zinc blende ZnS, -1% biaxial strain in the (001) plane by LDA -> V/N 18.5 Å³ per atom; vs lab value: unstrained ZnS (F-43m): volume = 19.09 Å³/atom (diffraction)
MgCdNiF6 [P-31c] by PBE+U -> maximum local spin moment 1.840 μ_B
rock salt titanium carbide [No. 225], +3% biaxial strain in the (111) plane by r2SCAN -> V/N 10.6 Å³ per atom; vs lab value: unstrained TiC (Fm-3m): volume = 10.13 Å³/atom (diffraction)
ScCu2GaO4 [No. 164], -1.6% uniaxial strain along [0001] by MACE-MPA-0 (machine-learned potential) -> V/N 12.4 Å³ per atom
rock salt silver bromide [No. 225] by PBEsol -> calculated E_g^dir 2.379 eV; vs lab value: AgBr (phase not stated): smallest direct gap = 4.44 eV (4.2 K, exciton peak plus binding energy, optical absorption)
cubic perovskite magnesium metastannate by GW (G0W0 from PBE) -> calculated E_g^dir 3.482 eV
HfNb [No. 12] by PBEsol -> density of states within about 0.2 eV of the Fermi energy 1.160 states/eV per atom
calcium hydride [No. 136], at 16 GPa by r2SCAN0 -> calculated band gap 3.52 eV
Ga5SbAs6 [No. 156], on the lattice of Ga5AlAs6 by PBEsol -> mean distance to the closest neighbouring atom 2.430 Å, average nearest-neighbor distance at the 4-coordinate Sb site 2.717 Å
massicot (lead(II) oxide), started as Pbcm by optB88-vdW -> V/N 20.0 Å³ per atom; vs lab value: volume = 19.08 Å³/atom (diffraction)
B3 aluminum phosphide, +1.5% uniaxial strain along [001] by BLYP+D3(BJ) -> energy difference ΔE with respect to the unstrained lattice 1.293 meV atom⁻¹, uniaxial stress (tension positive) 1.359 GPa
CuIn2SnO6 [No. 187] by r2SCAN+rVV10 -> density of states within about 0.2 eV of the Fermi energy 0.098 states/eV per atom, near-E_F spin polarization -49.73 %, maximum local spin moment 0.708 μ_B
Na4HgAs2 [No. 166] by PET-OMat-S (machine-learned potential) (remark: without LO-TO splitting) -> highest phonon wavenumber at q = 0 (without LO–TO splitting) 217 cm^-1
TiVO4 [No. 15] by PBE -> density of states within about 0.4 eV of the Fermi energy 0.358 states/eV per atom, near-E_F spin polarization 86.84 %, maximum local spin moment 0.898 μ_B, relative energy vs. Pmn21 ordering 2.726 meV atom⁻¹
AlGa3P3N [R3m] by GFN1-xTB (tight binding) -> V/N 19.8 Å³ per atom
ScSr2TaO6 [No. 25] by LAK -> calculated band gap 2.10 eV
AlPN2, two-dimensional structure, -0.8% biaxial strain in its plane by HSE06 -> calculated band gap 2.88 eV
InAlN2 [P-6m2], at 4 GPa by HSE06@PBE -> calculated band gap 1.84 eV; vs lab value: Al0.5In0.5N (alloy, wurtzite, P63mc): optical gap = 2.56 eV (film, sputtered on sapphire, degenerate n-type 10^20-10^21 cm-3, Burstein-Moss shifted)
CaAl2 [No. 139] by PBE -> density of states within about 0.2 eV of the Fermi energy 0.438 states/eV per atom
Hg2SSe [No. 156], +1% biaxial strain in the (0001) plane by Stillinger-Weber (force field) -> energy difference ΔE with respect to the unstrained lattice 1.616 meV atom⁻¹, ⟨σ_∥⟩ (tension positive) 0.967 GPa
rock salt yttrium phosphide by PBEsol -> V/N 22.0 Å³ per atom; vs lab value: volume = 22.57 Å³/atom (diffraction)
Pt5Ni3Ge2Si6 [No. 6], +0.75% uniaxial strain along [100] by PBE -> length of lattice vector a 8.160 Å, b 3.558 Å, lattice constant c 8.123 Å, theoretical density 10.35 g/cm3, mean distance to the closest neighbouring atom 2.384 Å, shortest center-to-vertex distance in the Ge coordination polyhedron 2.444 Å
Cd3Hg3Zn2Se8 [Cmm2], +2.4% biaxial strain in the (001) plane by Stillinger-Weber (force field) -> V/N 27.2 Å³ per atom
Fe2Co2Pd3Ni [No. 10], -0.8% biaxial strain in the (001) plane by PW91 -> V/N 12.9 Å³ per atom